First-principles data

Calculations on corundum-type Mg4Ta2O9 with revPBE yield a calculated least direct gap of 4.31 eV.

Calculations on antifluorite rubidium monoxide (Fm-3m, no. 225) with r2SCAN0 yield a calculated least direct gap of 4.37 eV.

With revPBE+D3, we obtain for VMoO5 (P4/n) (remark: D3 may have made this false) a calculated least direct gap of 0.75 eV. Experiment gives it a band gap of 1.6 eV (photoacoustic spectroscopy).

With B3LYP, we obtain for strontium peroxide (SrO2) (I4/mmm, no. 139) a calculated least direct gap of 5.11 eV.